| Crystal | Symmetry | Case | Method | Remark | Result | experiment |
|---|---|---|---|---|---|---|
| InAlO3 | R3c | - | DFT (r2SCAN) | - | mean electron effective mass 0.31 m_e | - |
| BaPbBi$_2$ | Cmcm | - | DFT (r2SCAN) | - | volume 36.8 Å³/atom | - |
| Cu2CdGeS2Te2 | Fmm2 | +0.75% uniaxial strain along [001] | hybrid DFT (HSE06) | - | calculated smallest direct gap 0.844 eV | - |
| CaIrO$_3$ | P6$_3$22 | 4 GPa | mBEEF | - | volume 13.3 Å³/atom | CaIrO3 (Cmcm) at ambient pressure: volume 11.34 Å³/atom (diffraction) |
| Sr$_2$YBiO$_2$Te$_3$ | Cm | - | DFT-PBEsol | - | mean electron effective mass 0.59 m_e | - |
| Sr$_2$SeI$_2$ | R-3m | - | SevenNet-0+D3(BJ) (machine-learned potential) | without LO-TO splitting | highest zone-center phonon frequency 146 cm-1 | - |
| Na$_3$TeF | Pm-3m | +1.5% (001) biaxial strain, out-of-plane dimension fixed | PET-MAD-S 1.6+D3(BJ) (machine-learned potential) | - | energy relative to the unstrained cell 2.575 meV/atom; mean in-plane stress, positive in tension 1.388 GPa | - |
| ordered Mg$_{0.25}$Cd$_{0.25}$Zn$_{0.5}$O | R3m | - | MACE-MPA-0 (machine-learned potential) | without LO-TO splitting | highest zone-center phonon frequency 551 cm-1 | - |